[DFT (PBEsol)] As2Ba3Sb in P-62m, no. 189: cell volume per atom = 37.2 A^3/atom
[MACE-MPA-0 (machine-learned potential)] α-cesium perrhenate in I4_1/amd, no. 141: E_form = -2.07 eV per atom [expt.: CsReO4 (Pnma): formation enthalpy -1076 kJ/mol (298 K)]
[DFT (PBEsol)] Ta2S5 in Cmmm (remark: without LO-TO splitting): top zone-centre optical mode = 421 cm⁻¹
[DFT (PBEsol)] Cd5BeSe4Te2 in P3m1: Voigt–Reuss–Hill shear modulus = 11.55 GPa, Young's modulus (Voigt–Reuss–Hill average) = 32.12 GPa, c11 = 58.63 GPa, c12 = 43.33 GPa, c13 = 37.13 GPa, c33 = 93.34 GPa
[PET-OMAD-S (machine-learned potential)] BeGe2MgP4 in I-4, no. 82: c44 = 50.61 GPa, Poisson's ratio νH in the Hill approximation = 0.282, longitudinal wave velocity of the polycrystalline aggregate = 6.328 km s⁻¹, polycrystalline transverse sound velocity = 3.484 km s⁻¹, Debye temperature derived from elastic moduli = 429.3 K
[DFT (PBEsol)] CCrMnSc2Si2 in Cm, no. 8, Cm order with 33% unlike pairs: magnetic moment = 0.10 μ_B/atom
[EAM (force field)] Co3Pt5 in P4/mmm (remark: without LO-TO splitting): top zone-centre optical mode = 240 cm⁻¹
[DFT (PBEsol)] lead tin zinc telluride PbSn2ZnTe4 in Pmm2, no. 25, at 1.5 GPa: reflectivity at 589 nm = 68.17 %, optical constant k at λ = 589 nm = 5.058, 193 nm refractive index = 1.236, optical constant k at λ = 193 nm = 2.049
[HSE06 hybrid DFT] Al6As3GaSb4 in R3m, no. 160: calculated lowest direct bandgap = 1.034 eV
[DFT (PBEsol)] BiGa3N4 in Pmm2 (remark: without LO-TO splitting): top zone-centre optical mode = 650 cm⁻¹
[rVV10] V-Mn-Fe compound V5MnFe4 in P4/mmm, no. 123 (remark: without LO-TO splitting): top zone-centre optical mode = 316 cm⁻¹
[DFT (PBEsol)] Al3P3S3Sc2 in Pmm2, no. 25: CBM effective mass = 1.25 m₀
[SevenNet-0 (machine-learned potential)] cadmium zinc telluride Cd2ZnTe3 in Immm, no. 71: cell volume per atom = 27.3 A^3/atom
[r2SCAN+rVV10] Ca2LaInSi in I4mm, -0.5% biaxial strain in the (001) plane: mean density of states in a window of roughly ±0.2 eV centred on EF = 0.936 states/eV per atom
[AM05] Mo4CrAlN2 in P-6m2 (remark: doubtful: it includes the strain energy of another functional's geometry): E_form = -0.09 eV per atom
[PET-OMat-S (machine-learned potential)] Ni-Ag-Cu compound NiAg3Cu4 in Pmm2, no. 25: lowest optical-branch frequency at the BZ center (negative for an imaginary mode) = 84.30 cm⁻¹
[r2SCAN meta-GGA] Sc3O in P63/mcm: E_form = -1.60 eV per atom
[rMS-RPBEl] manganese telluride (MnTe) in P4_2/mnm, no. 136 (remark: not the ground state): max. atomic spin moment ms = 4.474 μ_B [expt.: MnTe (NiAs type, P63/mmc): ordered moment 5 μB (for Mn)]
[LAK] AgInSeTe in R3m, no. 160 (remark: doubtful): mean carrier speed at the Fermi energy = 3.193 10⁵ m/s
[WC] calcium copper oxide CaCu3O4 in Cmmm, no. 65 (remark: doubtful: it includes the strain energy of another functional's geometry): E_form = -1.17 eV per atom
[DFT-LDA] Mn3Pt in P63/mmc: mean density of states in a window of roughly ±0.2 eV centred on EF = 0.547 states/eV per atom
[DFT-LDA] lanthanum manganese germanide LaMnGe in Pmmn, no. 59, spins up-down-up-down: max. atomic spin moment ms = 2.652 μ_B [expt.: LaMnGe (P4/nmm): ordered moment 2.41 μB (for Mn, 280 K, neutron powder diffraction)]
[DFT (PBEsol)] Zn-Ta-In compound ZnTa4In5 in P4/mmm, no. 123: lowest optical-branch frequency at the BZ center (negative for an imaginary mode) = -32.61 cm⁻¹
[r2SCAN meta-GGA] barium strontium iron sulfide Ba3SrFe2S9 in P3m1, no. 156 (remark: not the ground state): magnetic moment = 0.00 μ_B/atom
[r2SCAN meta-GGA] Pd10CdGaAs2 in Pmmm: cell volume per atom = 15.8 A^3/atom
[HSE06@PBE] As3Cd2I in C2/c, no. 15: calculated Eg = 1.32 eV
[DFT (PBEsol)] strontium magnesium oxide SrMg4O5 in C2/m, no. 12, +3% biaxial strain in the (001) plane: calculated lowest direct bandgap = 3.419 eV
[r2SCAN+D3(BJ)] C2H8N2 in P2_1/c, no. 14, at 1 GPa (remark: doubtful: two programs disagree under rVV10): harmonic average of the effective mass of holes over crystal directions = 1.142 m₀
[PBEsol+DMFT] ruthenium(III) iodide (RuI3) in P6_3/mcm, no. 193: largest long-lived d-shell local moment in the paramagnetic state = 0.363 μ_B, instantaneous d-shell moment (maximum over sites) = 1.458 μ_B, quasiparticle mass enhancement factor m*/mb = 1.291
[HSE06 hybrid DFT] Ir-Co-Ni-Al compound IrCo2NiAl4 in R-3m, no. 166: cell volume per atom = 12.4 A^3/atom
[DFT (PBEsol)] As2Ba3BiNa3 in P-62m, no. 189: cell volume per atom = 31.4 A^3/atom
[DFT (PBEsol)] MoNbAs3 in C2/m (remark: without LO-TO splitting): top zone-centre optical mode = 296 cm⁻¹